Calculated properties

DFT-PBEsol run on Sc3Au2Ga in P4/mmm finished: heat of formation = -0.77 eV/atom
rSCAN run on PdTe2Br6 in P-1 finished: CBM effective mass = 0.82 m0
mBJ run on Ag3AsSe3 in R3c, -0.75% biaxial strain in the (0001) plane finished: CBM effective mass = 0.45 m0
DFT-r2SCAN run on ZnSiO3 in Ibam, -2% uniaxial strain along [001] finished: mean atomic volume = 13.9 Å3/atom [experiment: unstrained ZnSiO3 (C2/c): volume 11.05 Å³/atom (diffraction)]
DFT-PBEsol run on YPdGeSi in Cmcm finished: mean atomic volume = 18.3 Å3/atom
SCAN run on Pb5Se2I6 in C2/m (remark: doubtful: it includes the strain energy of another functional's geometry) finished: heat of formation = -0.76 eV/atom
DFT-HSE06 run on Sn2Te3 in P1, +1% biaxial strain in the (001) plane finished: maximum distance from Sn to its first-shell neighbors = 3.834 Å, (001) out-of-plane strain = -0.315 %
PET-OMat-S+D3(BJ) (machine-learned potential) run on Fe4Si3Ge3 in C222 finished: heat of formation = -0.32 eV/atom
MACE-MPA-0 (machine-learned potential) run on In4Al3P4As3 in R3m, at 0.5 GPa finished: mean atomic volume = 24.9 Å3/atom
r2SCAN+SOC run on Hf2Cu2GaSiAs2 in P-4m2 finished: mean atomic volume = 16.0 Å3/atom
HISS run on Na2CoS2 in Ibam (remark: doubtful: it relaxed to a cell whose proportions differ from the given one's by over 8%) finished: total magnetic moment per atom = 0.60 μ_B/atom
DFT-PBEsol run on ZrFePb2O6 in Fm-3m, on the lattice of TiFePb2O6 finished: total magnetic moment per atom = 0.20 μ_B/atom
LDA (VWN) run on TiRhPdGa in F-43m, on the lattice of MnRhPdGa finished: calculated E_g = 0.00 eV
rVV10 run on C4H6Cl10Si4 in P-1 finished: hole effective mass (harmonic mean over directions) = 1.797 m0
r2SCAN+D3(BJ) run on SrCuSeF in P4/nmm finished: heat of formation = -2.27 eV/atom
HSE06+D3(BJ) run on C16H6S6 in C2/c, at 1.5 GPa finished: CBM effective mass = 2.38 m0
MS0 run on ordered Pb3Mo0.5W1.5O9 in R3 (remark: doubtful: it includes the strain energy of another functional's geometry) finished: heat of formation = -1.74 eV/atom
BEEF-vdW run on VAg8 in I4/mmm, spins ferromagnetic finished: heat of formation = 0.15 eV/atom
EAM (force field) run on MgZrAg in P4/nmm (remark: doubtful: it relaxed to a cell whose proportions differ from the given one's by over 8%) finished: bulk modulus K = 68 GPa
DFT-PBEsol run on Zr5BSn3 in P63/mcm, +0.5% uniaxial strain along [1-100] finished: calculated E_g = 0.00 eV
DFT-PBEsol run on ZnPt4Ni2Pd2 in Imm2, on the lattice of MgPt4Ni2Pd2 finished: total magnetic moment per atom = 0.15 μ_B/atom
HSE06+D3 run on GaBiS in C2/m finished: d_min(Bi–first shell) = 2.689 Å, maximum distance from Bi to its first-shell neighbors = 2.971 Å
DFT-r2SCAN run on InGaB2N4 in P3m1 finished: lowest optical-branch frequency at the BZ center (negative for an imaginary mode) = 72.90 1/cm
DFT-PBEsol run on β-Si3N4, -2.4% uniaxial strain along [0001] finished: lowest optical-branch frequency at the BZ center (negative for an imaginary mode) = 179.1 1/cm, average ε_∞ = 4.292, directionally averaged long-wavelength refractive index = 2.072, n_e − n_o = 0.001 [experiment: Si3N4 (β, P63/m): refractive index 2.05 (at 589 nm, least principal value, depends strongly on additives or impurities); unstrained Si3N4 (P63/m): electronic permittivity 4]